In experiments on Ti2N (I41/amd), the volume is 12.58 Å³/atom (diffraction). Within GFN1-xTB (tight binding), Ti2N in R-3m is found to have an atomic volume of 12.2 A^3/atom. Within PET-OMAD-S (machine-learned potential), trigonal GaScN<sub>2</sub> in P3m1, No. 156 is found to have an atomic volume of 12.8 A^3/atom.